Calculated properties

tetragonal PTO [P4mm]; PET-OMAD-S (machine-learned potential); cell volume per atom: 12.6 Å^3/atom; vs observed: volume = 12.66 Å³/atom (90 K, diffraction)